compound  space group  case  method  remark  result  observed
Cu₅AuAg₂  No. 38  at 5 GPa  r2SCAN  -  lattice parameter a 3.763 Å; b 7.395 Å; c lattice constant 7.656 Å; crystallographic density Dx 11.39 g/cc; average nearest-neighbor distance 2.612 Å; minimum first-shell distance around Cu 2.588 Å  -
HfGeO₄ (hafnium germanate)  No. 65  -  LAK  -  E_f -2.84 eV atom⁻¹  -
CdV₂O₆ (cadmium metavanadate)  No. 38  on the lattice of ZnV2O6  HSE06  -  calculated E_gap 3.41 eV  -
In₂B₄PSb₅  No. 156  +0.75% biaxial strain in the (0001) plane  r2SCAN+rVV10  -  lattice parameter a 3.509 Å; c lattice constant 24.47 Å; crystallographic density Dx 5.808 g/cc; average nearest-neighbor distance 2.306 Å; minimum first-shell distance around B 2.095 Å; d_max from B to its first coordination shell 2.351 Å  -
MnCaF₆  No. 149  -  r2SCAN  doubtful  direction-averaged hole mass mh (harmonic mean) 5.238 m_0  -
Cd₄OS₃  No. 31  -1.5% uniaxial strain along [100]  PBEsol  -  direction-averaged hole mass mh (harmonic mean) 0.256 m_0; strain energy 0.801 meV/atom; tension-positive uniaxial stress -0.739 GPa  -
S  C2/c  -0.75% biaxial strain in the (100) plane  HSE06+D3  -  calculated Eg^dir 3.417 eV; direction-averaged hole mass mh (harmonic mean) 2.240 m_0; strain energy 0.115 meV/atom; mean biaxial stress (tension positive) -0.057 GPa  -
Pb3MgSe4  R-3m  -  r2SCAN  -  electron effective mass m* 0.25 m_0  -
BiBaTe₂F  No. 12  -  PET-MAD-S 1.6+D3(BJ) (machine-learned potential)  without LO-TO splitting  highest phonon wavenumber at q = 0 (without LO–TO splitting) 261 cm-1  -
alpha-plumbous oxide  No. 129  +2% uniaxial strain along [100]  vdW-DF3-opt2  -  calculated E_gap 1.23 eV  unstrained PbO (tetragonal alpha-PbO, P4/nmm): band gap 1.9 eV (optical measurement)
InTi4NiSe8  F-43m  -  optB88-vdW  doubtful: it includes the strain energy of another functional's geometry  E_f -0.96 eV atom⁻¹  -
GaHgC₄N₄S₄  No. 82  -  r2SCAN  -  calculated E_gap 0.00 eV  -